Ga4Al2PAs5 [Cm, no. 8]
functional: PW91
calculated energy band gap: 0.73 eV

RuWCrN3 [P3m1]
functional: LDA (VWN)
calculated energy band gap: 0.00 eV

ZrSSe [P3m1, no. 156], in the SnSSe lattice
functional: DFT-HSE06
calculated energy band gap: 1.24 eV
observed: unstrained ZrSSe (alloy, P-3m1): band gap = 1.32 eV (optical absorption)

CdZnAsCl [R3m, no. 160]
functional: r²SCAN0
calculated energy band gap: 0.48 eV

LiAlF4 [P-43m]
functional: HSE06@PBE
calculated energy band gap: 9.41 eV

SnSi2O6 [C2], +2.4% biaxial strain in the (100) plane
functional: GW (G₀W₀@PBE)
calculated energy band gap: 6.10 eV

NaLiClBr [R3m, no. 160], uniaxial strain ∥ [0001]: -2.25%, transverse dimensions constant
functional: HSE06@PBE
calculated energy band gap: 5.74 eV

K2AgInF6 [Fm-3m]
functional: DFT-r2SCAN
calculated energy band gap: 2.06 eV